CsSi(P2O7)F (P21): theory against experiment

Volume
- calculated, r2SCAN meta-GGA: 14.59 Å³/atom
- experiment: 14.29 Å³/atom (200 K, diffraction)